At the DFT (r2SCAN) level, Lu$_{2}$Zr$_{3}$O$_{9}$ (P-1, #2) (remark: without LO-TO splitting) shows a highest-frequency Γ mode without LO–TO splitting of 841 cm-1.
At the DFT (r2SCAN) level, the (10-1) surface of Sc6SiS5 (C2/m) shows a workfunction of 2.99 eV.
According to DFT (r2SCAN), the (112) face of vanadium monoboride (VB) (I4$_{1}$/amd, #141) has a surface energy of 3.45 J m-2.
According to an independent-particle absorption spectrum (r2SCAN+rVV10, shifted to HSE06's gap), LiVWS$_{4}$ (Pmma, #51) has a theoretical maximum solar cell efficiency for a film 30 nm thick of 14.5 %, a calculated blueshift of the optical absorption onset from the electronic band gap of 0.33 eV, a birefringence at 589 nm of 1.518 and a refractive index at a wavelength of 589 nm of 4.13.
At the DFT (r2SCAN) level, K$_{4}$Ag$_{2}$InAlAs$_{4}$ (C2/m, #12) shows a V/N of 26.3 Å^3/atom.
At the DFT (r2SCAN) level, PbSc$_{2}$Te$_{3}$Se (R3m, #160) shows a density of 5.83 g/cc and a cohesive energy E$_{c}$ of 4.09 eV/atom.
According to hybrid DFT (HSE06), WB$_{2}$S$_{4}$ (R-3m, #166) has a calculated band gap of 1.88 eV.
Experiment gives Ge2SeS (alloy, Pnma) a band gap of 1.38 eV (polarised absorption and photoreflectance). According to r2SCAN+D4, Ge$_{2}$SeS (P2$_{1}$/m, #11) has a calculated band gap of 1.18 eV.
Measurements on Ag2SiO3 (P212121) find a density of 6070 kg/m³, or 6.07 g/cm³ (orthorhombic). At the DFT (r2SCAN) level, silver metasilicate (Ag$_{2}$SiO$_{3}$) (P2$_{1}$2$_{1}$2$_{1}$, #19) shows a density of 6.01 g/cc, a formation energy ΔE$_{cp}$ relative to the most competing phases of 13 meV per atom and a cohesive energy E$_{c}$ of 4.71 eV/atom.
At the r2SCANh level, Mg$_{2}$Ga$_{2}$(CN$_{2}$)$_{5}$ (P-1, #2) shows a calculated band gap of 3.93 eV.
According to DFT (r2SCAN), ThOs2 (P63/mmc) has an enthalpy of formation of -0.26 eV/atom.
At the HSEsol level, Rb$_{2}$Sn$_{4}$TeCl$_{8}$ (P-1, #2) shows a V/N of 34.5 Å^3/atom.
At the hybrid DFT (HSE06) level, Ge$_{2}$TeI$_{2}$ (R-3m, #166) shows a calculated band gap of 1.71 eV.
At the phonons at Γ and the response to a field (r2SCAN) level, Ca$_{7}$Si$_{2}$Bi$_{2}$ (R-3m, #166) (temperature: 900, bands: hse06, carriers: holes, doping: 19) shows a static dielectric constant used in AMSET of 15.2 and an effective polar phonon frequency in energy units of 27 meV.
At the r2SCAN+U level, Fe$_{3}$WO$_{6}$ (P1, #1) shows a density of 6.70 g/cc and a formation energy ΔE$_{cp}$ relative to the most competing phases of 36 meV per atom.
According to DFT (r2SCAN), Sc$_{2}$Ti$_{3}$Ni$_{4}$CuSn$_{4}$Sb (Imm2, #44) has a density of 6.94 g/cc, a formation energy ΔE$_{cp}$ relative to the most competing phases of 38 meV per atom and a cohesive energy E$_{c}$ of 4.64 eV/atom.